Within MACE-MPA-0+D3(BJ) (machine-learned potential), triclinic Cu₂InAlOSe₃ [P1, No. 1] is found to have a V/N of 19.6 A^3/atom.
Ti₂AlN MAX phase (-2% [11̄00] uniaxial strain) was studied in HLE17, where its density of states within about 0.2 eV of the Fermi energy equals 0.507 states/eV per atom.
Within vdW-DF3-opt1, rhombohedral Zr₃S₂Se₄ [R3, No. 146] is found to have a calculated min. direct gap of 1.069 eV.
Within r²SCAN+D3(BJ), monoclinic Te₄AsP₃Se₂ [Cm, No. 8] is found to have a theoretical density of 5.465 g/cm³, an average nearest-neighbor distance of 2.551 Å, a unit-cell edge length a of 19.80 Å, a length of lattice vector b of 3.844 Å, a c of 6.731 Å and an angle β between the conventional lattice vectors a and c of 97.31 deg.
rhombohedral Rb₂AuH [R3̄m, No. 166] was studied in WC, where its elastic Debye temperature θD equals 106.4 K.
BaLaN [P4/nmm] was studied in BLYP (remark: without LO-TO splitting), where its highest optical phonon frequency at Γ equals 371 cm^-1.
Within DFT-HSE06, ScCu2Si2 [I4/mmm] is found to have a calculated energy gap of 0.00 eV.
Within DFT-HSE06, wurtzite BAs [P63mc] (+1% biaxial strain in the (10-10) plane, other dimensions held) is found to have a calculated energy gap of 1.71 eV. In experiments on unstrained BAs (zincblende, F-43m), the band gap is 1.83 eV (single crystal, UV-Vis transmission).
orthorhombic niobium dioxide fluoride [Imma, No. 74] was studied in vdW-DF-C09, where its calculated min. direct gap equals 1.728 eV. As measured, NbO2F (alloy, Pm-3m) has a band gap of 3.2 eV.
orthorhombic CsInSe [Cmcm, No. 63] was studied in DFT-PBEsol, where its theoretical density equals 5.116 g/cm³, its average nearest-neighbor distance equals 3.017 Å, its unit-cell edge length a equals 4.131 Å, its length of lattice vector b equals 18.80 Å, its c equals 5.461 Å and its average distance from the Cs site to its 14 nearest neighbors equals 3.961 Å.
monoclinic ordered Cd₀.₇₅Hg₀.₂₅S₀.₂₅Se₀.₇₅ [Pm, No. 6] was studied in r²SCAN+rVV10, where its V/N equals 27.8 A^3/atom.
Within DFT-HSE06, monoclinic Fr₃HBrCl [C2/m, No. 12] (remark: doubtful) is found to have a hole eff. mass (directional harmonic avg.) of 6.650 mₑ.
YRu2Ga2C [P4/mmm] was studied in SevenNet-0 (machine-learned potential) (remark: without LO-TO splitting), where its highest optical phonon frequency at Γ equals 282 cm^-1.
Within r²SCAN+D3(BJ)-ATM, Mg3Zn2S3Se2 [R3m] (remark: doubtful: it includes the strain energy of another functional's geometry) is found to have a heat of formation of -1.35 eV per atom.
Within DFT-r2SCAN, tetragonal CsZn₄P₂As [P4/mmm, No. 123] is found to have a me* of 0.22 mₑ.
Within PET-OMAD-S (machine-learned potential), CaIrN [P42/mmc] (remark: doubtful: it relaxed to a cell whose proportions differ from the given one's by over 8%; without LO-TO splitting) is found to have a highest optical phonon frequency at Γ of 807 cm^-1.